Computed values

formula, symmetry, case, theory, remark, result, expt.
SrTcO3, "C2/m, #12", "(100)-oriented surface, 6.1 Å thick film", DFT (r2SCAN), -, surface energy 0.5 J m⁻², -
Pd3In, "Fmmm, #69", -, WC, -, electronic density of states near the Fermi level (within about 0.4 eV) 0.599 states/eV per atom, -
MgScRhZn, F-43m, "Pt substituting for Rh, 1 in 8", hybrid DFT (HSE06), -, electronic density of states near the Fermi level (within about 0.4 eV) 0.477 states/eV per atom, -
Mo5S3Se7, "Cm, #8", "sheet, layer number N = 1", r2SCAN+D3(BJ), -, electron effective mass 0.49 m₀, -
Ba2Pd4AuSn3, "C222, #21", "Al substitutional on Sn (5-fold site), 1 out of 9", DFT (r2SCAN), -, electronic density of states near the Fermi level (within about 0.4 eV) 0.502 states/eV per atom, -
Ga6NP2As3, "Pm, #6", "Zn substitutional on Ga (site 6 of 6), 1 out of 12", DFT (PBEsol), -, computed electronic gap between occupied and empty levels 0.000 eV, -
Ca6O5F, C2/m, "Se substituting for O (site 3 of 3), 1 in 15", DFT (PBEsol), -, electronic density of states near the Fermi level (within about 0.4 eV) 0.204 states/eV per atom, -
Ta2Sn, "I4/mmm, #139", "Pb substitutional on Ta, 1 out of 18", hybrid DFT (HSE06), -, electronic density of states near the Fermi level (within about 0.4 eV) 0.391 states/eV per atom, -
EuFe2P2, I4/mmm, -, DFT (PBEsol), -, cell volume per atom 14 Å^3/atom, -
Sc2HfCu, -, "(110) film, about 9 Å thick (on the ordered crystal's own axes), with Mn for the outermost Cu", DFT (PBEsol), -, electronic density of states near the Fermi level (within about 0.2 eV) 1.654 states/eV per atom; spin polarization near EF -33.97 %; largest single-site spin moment (m_max) 3.356 μ_B, -
CaScZnGa, "F-43m, #216", "(110)-oriented surface, 12.2 Å thick film", hybrid DFT (HSE06), -, WF 3.4 eV, -
2H-ScCuO2, P63/mmc, -, GW (G₀W₀@HSE06), -, computed maximum bandgap in the neighbourhood of the Fermi energy 3.941 eV; computed electronic gap between occupied and empty levels 3.941 eV, ScCuO2 (phase not stated): band gap 3.5 eV
Ti3Ru4Al, I4/mmm, "(100) surface, 6.4 Å film", DFT (r2SCAN), -, mean NN distance 2.558 angstrom; vertical distance between the film's topmost and bottommost nuclei 4.350 angstrom; shortest interatomic distance 2.534 angstrom, -
AuAg4In, "C2/m, #12", "(100)-oriented surface, 8.7 Å thick film", r2SCAN+SOC, -, computed band gap 0.0 eV, -
rhombohedral Sb2Te3, R-3m, "Hg substituting for Sb, 1 in 14", PET-OMat-S (machine-learned potential), doubtful: it includes the strain energy of another functional's geometry, substitution energy 0.3 eV, -
ZrTiSn, "P-62m, #189", -, hybrid DFT (HSE06), doubtful: it includes the strain energy of another functional's geometry, formation energy -0.5 eV/atom, -
TaNb5As3P3, Imm2, "neutral Ta vacancy, 48-atom cell, from the pure elements", PET-MAD-S 1.6 (machine-learned potential), -, formation energy 2.3 eV, -
Hf2PdNi3Al2, "P3m1, #156", "(11-20)-oriented surface, 8.2 Å thick film", DFT (PBEsol), -, electronic density of states near the Fermi level (within about 0.2 eV) 0.671 states/eV per atom, -
In4PAsSb2, "P-4m2, #115", "neutral P vacancy, 32-atom host supercell, chemical potentials taken from the elemental phases", DFT (PBEsol), -, formation energy 2.1 eV, -
Mg2HgZnS4, I-42m, "(100) surface, 11.3 Å film", DFT (r2SCAN), -, ionisation energy 6.1 eV, -
CdZnSSe, "Pm, #6", -, r2SCAN+D3(BJ)-ATM, -, computed maximum bandgap in the neighbourhood of the Fermi energy 1.343 eV; computed electronic gap between occupied and empty levels 1.343 eV, "Cd0.5Zn0.5S0.5Se0.5 (wurtzite, P63mc): band gap 2.43 eV (film, 300 K, optical transmission)"
EuTiO3Cl, -, "(100) film, t ≈ 9 Å, outermost O atoms replaced with S", hybrid DFT (HSE06), -, ionisation energy 7.5 eV, -
FePt2Ni2, "R3m, #160", "(11-20)-oriented surface, 8.0 Å thick film", DFT (r2SCAN), -, surface energy 2.1 J m⁻², -
WNi2Cu, "P4/mmm, #123", "(110)-oriented surface, 5.6 Å thick film", DFT-LDA, -, WF 4.6 eV, -